compound	symmetry	system	theory	energy of formation [eV per atom]	measured
RhTa2F12·2H2O	P-1, #2	-	r2SCAN+rVV10	-2.5	-
Ge3KP3	Pnma, #62	-	r2SCAN+rVV10	-0.3	-
CuScTi2S6 (copper scandium titanium sulfide)	Cm, #8	spin-unpolarized	r2SCAN	-1.5	-
Cs2GeTe3	C2/m, #12	-	r2SCAN+rVV10	-0.8	-
β-Li3O4P	-	-	r2SCAN	-2.6	formation enthalpy = -2096 kJ/mol (powder, 298.15 K, evaluated thermochemical data)
Cu6Ge5O18S	P1, #1	-	r2SCAN+U	-1.3	-
Pb3Ru3O10 (lead ruthenium oxide)	I41/amd, #141	-	r2SCAN	-1.3	-
Cs3SiB11H2	C2/m	-	r2SCAN+rVV10	-0.2	-